Computed values

CaAuF4 (I4/mcm) | DFT-r2SCAN | atomic volume: 14.1 Å3/atom
K2Cu2ThTe4 (C2/m) | r2SCAN+rVV10 | atomic volume: 30.5 Å3/atom
K3NaFeCl6 (C2/m) | r2SCAN+U+rVV10 | atomic volume: 28.1 Å3/atom; vs experiment: K3NaFeCl6 (R-3c): volume 26.34 Å³/atom (293 K, diffraction)
YbPdZn (Pnma) | DFT-r2SCAN | atomic volume: 19.2 Å3/atom
SeO2 (P41212) | DFT-r2SCAN | atomic volume: 14.7 Å3/atom; vs experiment: SeO2 (P42/mbc): volume 14.65 Å³/atom (173 K, diffraction)
Ag3Sb4Te8 (C2/m) | r2SCAN+rVV10 | atomic volume: 29.1 Å3/atom
Cs2NaTlBr6 (Fm-3m) | r2SCAN+rVV10 | atomic volume: 34.7 Å3/atom
CuInS2 (R3m) | DFT-r2SCAN | atomic volume: 21.2 Å3/atom; vs experiment: CuInS2 (I-42d): volume 21.04 Å³/atom (diffraction)
Y2Sn3 (P4/m) | DFT-r2SCAN | atomic volume: 26.5 Å3/atom
VZn3 (R-3m) | DFT-r2SCAN | atomic volume: 13.9 Å3/atom; vs experiment: VZn3 (Pm-3m): volume 14.24 Å³/atom (diffraction)
HoY4N5 (I4/mmm) | DFT-r2SCAN | atomic volume: 14.6 Å3/atom
HfVGa (I4/mmm) | DFT-r2SCAN | atomic volume: 17.1 Å3/atom